DFT results

| Compound | Space group | Case | Theory | Remark | Result | measured |
|---|---|---|---|---|---|---|
| sphalerite zinc telluride | - | - | Stillinger-Weber (force field) | - | V/N 28.4 Å3/atom | volume 28.08 Å³/atom (diffraction) |
| MgKSb | P4/nmm, tetragonal | - | PBEsol | - | V/N 31.3 Å3/atom | volume 31.65 Å³/atom (diffraction) |
| NaCl-type lanthanum monosulphide | - | - | PBEsol | - | V/N 24.5 Å3/atom | volume 25.08 Å³/atom (diffraction) |
| AuRh2Sc3 | P-3m1, trigonal | - | PBEsol | - | crystal density 8.674 g/cm3; average nearest-neighbor distance ⟨dNN⟩ 2.759 Å; a-axis lattice constant 4.586 Å; c 5.652 Å; average bond length from Rh to its 8 closest atoms 2.805 Å; average bond length from Au to its 8 closest atoms 2.832 Å | - |
| TiCu2Pt | Fm-3m | - | LDA | doubtful: the cell is unstable against strain in DFT | C11 175.3 GPa; C12 231.3 GPa; C44 121.8 GPa | - |
| CSi3 | R3m | - | LDA | doubtful: it includes the strain energy of another functional's geometry | E_form 0.28 eV/atom | - |
| MgTe | F-43m | - | PBEsol | - | Voigt–Reuss–Hill shear modulus 11.66 GPa; Young's modulus (Voigt–Reuss–Hill average) 31.62 GPa; C11 45.85 GPa; C12 31.80 GPa; C44 16.38 GPa; highest phonon frequency at q = 0 for the cell used in the calculation 281.4 1/cm | - |
| LiScGe | P63mc, hexagonal | - | PBEsol | without LO-TO splitting | highest optical phonon frequency at Γ 505 1/cm | - |
| SnIn2Au | P-6m2, hexagonal | - | MACE-MPA-0 (machine-learned potential) | without LO-TO splitting | highest optical phonon frequency at Γ 113 1/cm | - |
| zinc-blende gallium monophosphide | - | at 1.5 gigapascals | GFN1-xTB (tight binding) | - | V/N 22.1 Å3/atom | GaP (F-43m) at ambient pressure: volume 20.24 Å³/atom (diffraction) |
| zinc-blende aluminum monophosphide | - | - | SCAN | - | electron effective mass 0.32 mₑ | - |
| K | Im-3m | -2% uniaxial strain along [110] | PBEsol | - | crystal density 0.910 g/cm3; average nearest-neighbor distance ⟨dNN⟩ 4.512 Å; d_min(K–first shell) 4.512 Å; maximum first-shell bond length around potassium 4.557 Å; strain averaged over the two transverse directions 1.398 % | unstrained K (Im-3m): density 860 kg/m³ (at STP) |
| Mg3NF3 | Pm-3m | -1.2% biaxial strain in the (111) plane | PBEsol | - | a-axis lattice constant 4.185 Å; crystal density 3.261 g/cm3; average nearest-neighbor distance ⟨dNN⟩ 2.092 Å; d_min(Mg–first shell) 2.092 Å; maximum first-shell bond length around magnesium 2.092 Å; (111) out-of-plane strain 0.576 % | unstrained Mg3NF3 (cubic, Pm-3m): a = 4.216 Å (powder X-ray diffraction), density 3.18 g/cm³ (X-ray density, powder X-ray diffraction) |
| Al2PSb | P-4m2 | +1.2% uniaxial strain along [110] | PBEsol | - | V/N 24.7 Å3/atom | - |
| B1 rubidium fluoride | - | at 1 gigapascals | rSCAN | - | electron effective mass 0.47 mₑ | - |
| TiP-type zirconium monoarsenide | - | biaxially strained by +1.2% in the (0001) plane | r2SCAN | - | N(E) within ~0.2 eV of EF 0.340 states/eV per atom; energy relative to the unstrained structure 3.481 meV per atom; average in-plane normal stress (+ tensile, − compressive) 2.214 GPa | - |
| tantalum trialuminide | Cmmm, orthorhombic | lattice fixed to that of TaW3 | r2SCAN | - | N(E) within ~0.2 eV of EF 0.425 states/eV per atom; avg. Fermi velocity vF 6.950 10⁵ m/s; polarization-averaged intraband plasma energy 6.421 eV; bulk resistivity × MFP, directional mean 9.685 10⁻¹⁶ Ω m² | - |
| hcp metallic silver | - | at 1.5 gigapascals | PBEsol | - | electrical resistivity at 300 K 1.9 μΩ-cm | Ag (Fm-3m) at ambient pressure: resistivity 1.59 μΩ cm (bulk) |
| brucite MgH2O2 | - | [11-20] axis strained uniaxially by -1% | GW (G0W0@PBE) | - | calculated direct gap Eg,dir 7.479 eV | - |
| Al2TaRu | I4/mmm, tetragonal | - | PBEsol | - | bulk resistivity × MFP, directional mean 7.088 10⁻¹⁶ Ω m²; ρλ figure of merit for basal-plane transport 7.316 10⁻¹⁶ Ω m²; ρ0λ along c 6.670 10⁻¹⁶ Ω m²; VRH Poisson's ratio 0.368; longitudinal sound velocity vl (polycrystalline) 5.232 km s⁻¹; S-wave velocity of the polycrystalline material 2.393 km s⁻¹ | - |
| gamma titanium monoaluminide | - | at 20 gigapascals | vdW-DF-cx | - | N(E) within ~0.2 eV of EF 0.834 states/eV per atom; avg. Fermi velocity vF 3.969 10⁵ m/s; polarization-averaged intraband plasma energy 5.415 eV; basal-plane Drude plasma energy ħω_p 5.566 eV; ħω_p,c 5.100 eV; bulk resistivity × MFP, directional mean 7.750 10⁻¹⁶ Ω m² | - |
| ZrTiGe | R3m | - | PBE | - | N(E) within ~0.2 eV of EF 0.529 states/eV per atom; avg. Fermi velocity vF 2.176 10⁵ m/s | - |
| ordered Hf0.5Zr0.5C | P4/mmm, tetragonal | - | PBEsol | - | V/N 12.5 Å3/atom | - |
| SiGe | Pmma | - | PET-OMat-S (machine-learned potential) | - | E_form 0.02 eV/atom | - |
| rock-salt LaSe | Fm-3m | +1.5% biaxial strain in the (001) plane | PBEsol | - | ρλ figure of merit for basal-plane transport 12.38 10⁻¹⁶ Ω m²; ρ0λ along c 11.47 10⁻¹⁶ Ω m²; energy relative to the unstrained structure 7.586 meV per atom; average in-plane normal stress (+ tensile, − compressive) 2.838 GPa | - |
| half-Heusler NiScSb | F-43m, cubic | - | PBEsol | - | compression modulus 115 GPa | - |
| half-Heusler RuNbSb | - | - | WC | - | calculated bandgap energy 0.31 eV | - |
| fcc palladium | - | - | r2SCAN | - | Debye temperature from elastic constants 251.3 K | Debye temperature 275 K (fcc, calorimetric, approximate) |
| Au | Fm-3m | at 6 GPa | PET-OMAD-S (machine-learned potential) | - | V/N 16.4 Å3/atom | Au (Fm-3m) at ambient pressure: volume 16.96 Å³/atom (diffraction) |
| ordered Na0.25Li1.75Se | P-43m, cubic | - | PBEsol | - | longitudinal sound velocity vl (polycrystalline) 4.736 km s⁻¹; S-wave velocity of the polycrystalline material 2.801 km s⁻¹; Debye temperature from elastic constants 346.9 K | - |
| NbC | P-6m2 | - | PBEsol | - | frequency of the lowest Γ-point optical mode (negative values denote imaginary frequencies) 500.7 1/cm | - |
| cubic calcium difluoride | - | - | PBE | - | reciprocal of the direction-averaged inverse hole effective mass 1.960 mₑ | - |